DFT results

Compound; Symmetry; Case; Theory; Result; experiment
CaH2; Fm-3m; fluorite (C1) input geometry; DFT-LDA; V/N 12.4 Å³/atom; CaH2 (Pnma): volume 12.25 Å³/atom (150 K, diffraction)
K2ZnCdAs2; P-4m2; -; PET-OMat-S (machine-learned potential); formation energy per atom -0.40 eV atom⁻¹; -